DFT results

DFT (PBEsol) run on hexagonal AuCoSe2 in P6_3/mmc, lattice parameters set to AuCoS2 values finished: DOS near EF (about ±0.2 eV) = 0.329 states/eV per atom
DFT (PBEsol) run on monoclinic Ba3Sr3As2PBr3 in Cm, (010) biaxial strain, ε = +3.6% finished: minimum optical phonon frequency ω_min at the Γ point (imaginary modes negative) = 41.36 cm⁻¹
DFT (PBEsol) run on tetragonal MgCuP in P4/nmm finished: elastic stiffness coefficient c44 = 60.19 GPa, isotropic Poisson ratio (VRH) = 0.296, speed of sound (longitudinal, polycrystalline) = 6.075 km/s, transverse elastic wave velocity in the polycrystal = 3.272 km/s, θD from the mean sound velocity = 443.1 K
PET-MAD-S 1.6 (machine-learned potential) run on rhombohedral ordered HfGa0.5Al1.5 in R-3m finished: bulk modulus B = 119 GPa
DFT-LDA run on 1T-SnS2, +0.8% [11-20] uniaxial strain finished: computed min. direct gap = 1.601 eV [observed: unstrained SnS2 (P-3m1): smallest direct gap = 2.88 eV (optical measurement)]
r2SCAN meta-GGA run on orthorhombic Cs4Ba3SrAs2Sb2 in Fmm2 finished: maximum zone-centre vibrational frequency of the computational cell = 131.8 cm⁻¹, mixing energy relative to Cs2Sr2AsSb and Cs2Ba2AsSb in the P4mm structure = 3.059 meV atom⁻¹
HSE06 hybrid DFT run on tetragonal Mn2P in I4/mcm, sheared by +2.4% between the [001] and [110] axes finished: DOS near EF (about ±0.2 eV) = 0.559 states/eV per atom, strain energy = -1.493 meV atom⁻¹, σ_shear = 2.916 GPa
HSE06+D3(BJ) run on Zr2SnS5Se in P3m1, at 3 GPa finished: computed min. direct gap = 1.821 eV
HSEsol run on Hf2N in P-3m1 finished: atomic volume = 15.2 Å3/atom
DFT (PBEsol) run on orthorhombic AlB4N5 in Imm2, (001) biaxial strain, ε = +2% finished: atomic volume = 6.9 Å3/atom
r2SCAN meta-GGA run on In3GaTeS3 in Pm, +1.5% biaxial strain in the (001) plane finished: strain energy = 1.598 meV atom⁻¹, ⟨σ∥⟩ (tension positive) = 0.643 GPa
DFT (PBEsol) run on WNb2S2Se4 in P3m1 finished: DOS near EF (about ±0.2 eV) = 0.527 states/eV per atom